ordered Hf0.375Zr0.375Ti0.25O2 (space group #5) ((010)-plane biaxial strain: -0.5%) was studied in DFT-PBE, where its volume equals 11.1 Å³ per atom. Within PBE0@PBE, ordered MoS0.5SeTe0.5 (space group #156) ((0001)-plane biaxial strain: +1.6%) is found to have a theoretical smallest direct gap of 1.881 eV. Within DFT-PBEsol, IrCuAl intermetallic (space group #156) is found to have a density of 11.69 g/cm³, a mean distance to the nearest neighbour of 2.538 Å, a lattice constant a of 2.760 Å, a lattice constant c of 6.089 Å and a mean distance from the Ir site to its 12 nearest neighbours of 2.682 Å. tetragonal BiBrO (uniaxially strained by +0.75% along [100]) was studied in rev-vdW-DF2, where its electron effective mass equals 0.40 electron masses. Within PBE0@PBE, α-SeSn (space group #62) (remark: doubtful: the k-points may have missed a band edge, or a crossing of bands) is found to have a theoretical band gap of 1.69 eV. Measurements on it find a band gap of 0.88 eV (B29). stannite-type Cu2HgSe4Sn was studied in DFT-PBEsol, where its theoretical band gap equals 0.00 eV. As measured, it has a band gap of 0.17 eV (stannite, 300 K, direct). Within DFT (r2SCAN), the molybdenum rhenium sulfide MoReS4 (space group #187) is found to have a density of states within about 0.2 eV of the Fermi level of 0.560 states/eV per atom. Within SCAN, CoFe intermetallic (space group #65) is found to have a magnetic moment of 2.33 μB per atom. When CoFe (Pm-3m) is measured, the net moment is 2.42 μB/atom (at room temperature, by vibrating sample magnetometry, on an annealed powder).